DFT results

Formula; Symmetry; Case; Method; Volume [Å³ per atom]; expt.
intermetallic Fe5Co2Ni; Cmm2; +2% [100] uniaxial strain; EAM (force field); 12; -
ZrRuSb (zirconium ruthenium antimonide); P31m; -; AM05; 19; -
Ti2CoRuSi2; R3m; -; HISS; 15; -
intermetallic CoCu; P4/nmm; pressurized to 10 GPa; PET-OMat-S (machine-learned potential); 11; -
Bi3InS6 (bismuth indium sulfide); R3m; pressurized to 0.5 GPa; rev-vdW-DF2; 25; -
alpha-cristobalite GeO2; -; -; PBEsol; 15; GeO2 (P42/mnm): volume 9.22 Å³/atom (diffraction)
In2AlN2As; P3m1; (0001) biaxial strain, ε = +2%; r2SCAN; 18; -
intermetallic TaNb2Co8Al; R3m; -0.5% [0001] uniaxial strain; MACE-MPA-0 (machine-learned potential); 12; -